Simulation summary

When GeAs<sub>2</sub>Te<sub>4</sub> (R-3m) is calculated with DFT (LDA), the calculated largest gap near E<sub>F</sub> is 0.223 eV and the calculated ε(lowest unoccupied) − ε(highest occupied) is 0.223 eV.
When Rb<sub>Cs</sub> in Cs<sub>2</sub>ThCl<sub>6</sub> (Fm-3m) (1 of 8 replaced) is calculated with DFT-r2SCAN, the calculated largest gap near E<sub>F</sub> is 5.327 eV and the calculated ε(lowest unoccupied) − ε(highest occupied) is 5.327 eV.
When CuHgF5 (C2/m) is calculated with HSE03 (remark: doubtful), the calculated largest gap near E<sub>F</sub> is 2.087 eV.
Experiment gives undoped CaSnO3 (R-3) a band gap of 4.4 eV (powder, optical absorption). We ran DFT-HSE06 on Sr<sub>Ca</sub> in CaSnO<sub>3</sub> (R-3) (1 of 6 replaced) and found that its calculated largest gap near E<sub>F</sub> is 4.730 eV and its calculated ε(lowest unoccupied) − ε(highest occupied) is 4.730 eV.
We ran DFT-r2SCAN on RbH<sub>3</sub>O<sub>2</sub> (Cc) and found that its calculated largest gap near E<sub>F</sub> is 5.108 eV and its calculated ε(lowest unoccupied) − ε(highest occupied) is 5.108 eV.
We ran DD-r2SCANH on ordered Mg<sub>0.125</sub>Zn<sub>0.875</sub>O (I-4m2) and found that its calculated largest gap near E<sub>F</sub> is 3.145 eV and its calculated ε(lowest unoccupied) − ε(highest occupied) is 3.145 eV.
In experiments on LaCoO3 (R-3c), the band gap is 0.3 eV (at an unstated temperature, by optical conductivity). We ran DFT-HSE06 on rhombohedral LaCoO<sub>3</sub> and found that its calculated largest gap near E<sub>F</sub> is 2.611 eV and its calculated ε(lowest unoccupied) − ε(highest occupied) is 2.611 eV.
When Ga<sub>Pb</sub> in UPbO<sub>4</sub> (Pbcm) (1 of 4 replaced) is calculated with DFT-PBEsol, the calculated largest gap near E<sub>F</sub> is 1.731 eV and the calculated ε(lowest unoccupied) − ε(highest occupied) is 0.000 eV.
Experimentally, Mg2Si (Fm-3m) has a band gap of 0.77 eV (antifluorite, 0 K, indirect). When Mg<sub>2</sub>Si (Fm-3m) is calculated with DD-PBE0, the calculated largest gap near E<sub>F</sub> is 0.492 eV and the calculated ε(lowest unoccupied) − ε(highest occupied) is 0.492 eV.
We ran r2SCAN+D3(BJ) on Cs<sub>3</sub>TeO<sub>3</sub>F<sub>3</sub> (R3) and found that its calculated largest gap near E<sub>F</sub> is 3.712 eV and its calculated ε(lowest unoccupied) − ε(highest occupied) is 3.712 eV.
When neutral Fr<sub>i</sub> in FrNiBr<sub>3</sub> (P6<sub>3</sub>/mmc) (cell size N<sub>atoms</sub> = 30) is calculated with DFT-HSE06, the calculated largest gap near E<sub>F</sub> is 2.285 eV, the calculated ε(lowest unoccupied) − ε(highest occupied) is 0.019 eV, the M<sub>tot</sub> per cell is 11 Bohr magnetons and the maximum site-projected spin moment is 1.645 Bohr magnetons.
When a neutral O interstitial in Hg8STe7 (Fmm2) (32-atom cell) is calculated with DFT-HSE06, the calculated largest gap near E<sub>F</sub> is 0.250 eV and the calculated ε(lowest unoccupied) − ε(highest occupied) is 0.250 eV.
We ran DFT-HSE06 on Se substituting for S (3-fold site) in K2SrZn2S4 (C2/m) (1 in 24) and found that its calculated largest gap near E<sub>F</sub> is 3.177 eV and its calculated ε(lowest unoccupied) − ε(highest occupied) is 3.177 eV.
When BeZn6S4Te3 (Cm) is calculated with M05-2X, the calculated largest gap near E<sub>F</sub> is 4.295 eV and the calculated ε(lowest unoccupied) − ε(highest occupied) is 4.295 eV.
We ran DFT-PBEsol on neutral As<sub>P</sub> in Ba<sub>3</sub>Sr<sub>3</sub>As<sub>4</sub>P<sub>2</sub> (P-62m) (cell size N<sub>atoms</sub> = 36) and found that its calculated largest gap near E<sub>F</sub> is 0.246 eV and its calculated ε(lowest unoccupied) − ε(highest occupied) is 0.246 eV.
When neutral V<sub>Sn</sub> (site 1 of 3) in Sn<sub>3</sub>Ge<sub>3</sub>Se<sub>5</sub>Te (P3m1) (cell size N<sub>atoms</sub> = 36) is calculated with DFT-HSE06, the calculated largest gap near E<sub>F</sub> is 0.303 eV and the calculated ε(lowest unoccupied) − ε(highest occupied) is 0.000 eV.
We ran r2SCAN+rVV10 on a neutral Se vacancy (next to 1 La, 2 Sc and 3 Tl) in LaScTl2Se4 (P2/m) (32-atom cell) and found that its calculated largest gap near E<sub>F</sub> is 0.909 eV and its calculated ε(lowest unoccupied) − ε(highest occupied) is 0.336 eV.
We ran rSCAN on a neutral Cu interstitial in InGa6AlN8 (F-43m) (32-atom cell) and found that its calculated largest gap near E<sub>F</sub> is 1.648 eV and its calculated ε(lowest unoccupied) − ε(highest occupied) is 0.000 eV.
When neutral V<sub>O</sub> (site 3 of 3) in ScGeNbO<sub>6</sub> (P4<sub>2</sub>nm) (cell size N<sub>atoms</sub> = 36) is calculated with DFT-PBEsol, the calculated largest gap near E<sub>F</sub> is 1.657 eV and the calculated ε(lowest unoccupied) − ε(highest occupied) is 1.657 eV.
When YScO3 (amorphous) is measured, the band gap is 6.0 eV (film). When Hf<sub>Y</sub> in perovskite YScO<sub>3</sub> (1 of 8 replaced) is calculated with DFT-r2SCAN, the calculated largest gap near E<sub>F</sub> is 4.416 eV and the calculated ε(lowest unoccupied) − ε(highest occupied) is 0.367 eV.
We ran DFT-HSE06 on neutral O<sub>i</sub> in ordered Ga<sub>0.4</sub>Al<sub>0.6</sub>P (I-4m2) (cell size N<sub>atoms</sub> = 50) and found that its calculated largest gap near E<sub>F</sub> is 2.312 eV and its calculated ε(lowest unoccupied) − ε(highest occupied) is 2.312 eV.
When a neutral Te vacancy in Lu2Te3 (R-3) (30-atom cell) is calculated with r2SCAN+rVV10, the calculated largest gap near E<sub>F</sub> is 0.744 eV and the calculated ε(lowest unoccupied) − ε(highest occupied) is 0.393 eV.
In experiments on Ge0.6Si0.4 (alloy, amorphous), the optical gap is 1.41 eV (film, hydrogenated alloy). We ran DFT-HSE06 on ordered Ge<sub>0.6</sub>Si<sub>0.4</sub> (I-4m2) and found that its calculated largest gap near E<sub>F</sub> is 1.000 eV and its calculated ε(lowest unoccupied) − ε(highest occupied) is 1.000 eV.
When neutral V<sub>P</sub> (site 2 of 4) in GaAl<sub>5</sub>P<sub>6</sub> (R3) (cell size N<sub>atoms</sub> = 48) is calculated with DFT-HSE06, the calculated largest gap near E<sub>F</sub> is 1.472 eV, the calculated ε(lowest unoccupied) − ε(highest occupied) is 0.559 eV, the M<sub>tot</sub> per cell is 1 Bohr magnetons and the maximum site-projected spin moment is 0.184 Bohr magnetons.
We ran DFT-HSE06 on Cl<sub>S</sub> (site 1 of 2) in ordered AgAlS<sub>1.5</sub>Te<sub>0.5</sub> (C2) (1 of 12 replaced) and found that its calculated largest gap near E<sub>F</sub> is 2.170 eV and its calculated ε(lowest unoccupied) − ε(highest occupied) is 0.000 eV.
When Hg<sub>In</sub> (site 1 of 2) in Cu<sub>2</sub>ZnIn<sub>2</sub>S<sub>5</sub> (P1) (1 of 8 replaced) is calculated with DFT-HSE06, the calculated largest gap near E<sub>F</sub> is 1.124 eV and the calculated ε(lowest unoccupied) − ε(highest occupied) is 0.000 eV.
We ran SCAN on Cl<sub>O</sub> (next to 3 Ca and 3 Cd) in Ca<sub>2</sub>CdO<sub>3</sub> (P-3m1) (1 of 12 replaced) (remark: doubtful: the moment doesn't fit the electron count, so bands are partly filled on this k-mesh) and found that its calculated largest gap near E<sub>F</sub> is 2.226 eV and its calculated ε(lowest unoccupied) − ε(highest occupied) is 0.000 eV.
When SnTiHfS6 (P3m1, no. 156) is calculated with r2SCAN+D3(BJ), the calculated largest gap near E<sub>F</sub> is 0.704 eV and the calculated ε(lowest unoccupied) − ε(highest occupied) is 0.704 eV.
In the lab, BaSe3 (P-421m) shows a band gap of 1.6 eV (powder, optical absorption edge). When BaSe<sub>3</sub> (Pc) is calculated with DFT-HSE06, the calculated largest gap near E<sub>F</sub> is 1.460 eV and the calculated ε(lowest unoccupied) − ε(highest occupied) is 1.460 eV.
As measured, undoped Ba2WO5 (Pnma) has a band gap of 3.9 eV (powder, UV-vis diffuse reflectance). We ran MS1 on Ru<sub>W</sub> in Ba<sub>2</sub>WO<sub>5</sub> (Pnma) (1 of 4 replaced) and found that its calculated largest gap near E<sub>F</sub> is 1.075 eV and its calculated ε(lowest unoccupied) − ε(highest occupied) is 0.639 eV.
When Cs<sub>5</sub>Nb<sub>2</sub>S<sub>4</sub>Cl<sub>9</sub> (Immm) is calculated with HLE17, the calculated largest gap near E<sub>F</sub> is 2.075 eV and the calculated ε(lowest unoccupied) − ε(highest occupied) is 2.075 eV.
When Sr<sub>2</sub>PtH<sub>4</sub> (I4/mmm) is calculated with DFT-HSE06, the calculated largest gap near E<sub>F</sub> is 1.383 eV and the calculated ε(lowest unoccupied) − ε(highest occupied) is 1.383 eV.